According to HSE06@PBE, the (010) face of Ta2MgO6 (Pmn21, #31) (thickness t = 11.0 Å) has a calculated minimum direct energy gap of 5.452 eV. Experiment gives bulk Ta2MgO6 (P42/mnm) a band gap of 4.28 eV (absorption edge in optical transmission). At the HSE06@PBE level, the (11-20) surface of GaAlAsSb (P3m1) (8.3 Å film) shows a calculated minimum direct energy gap of 1.915 eV.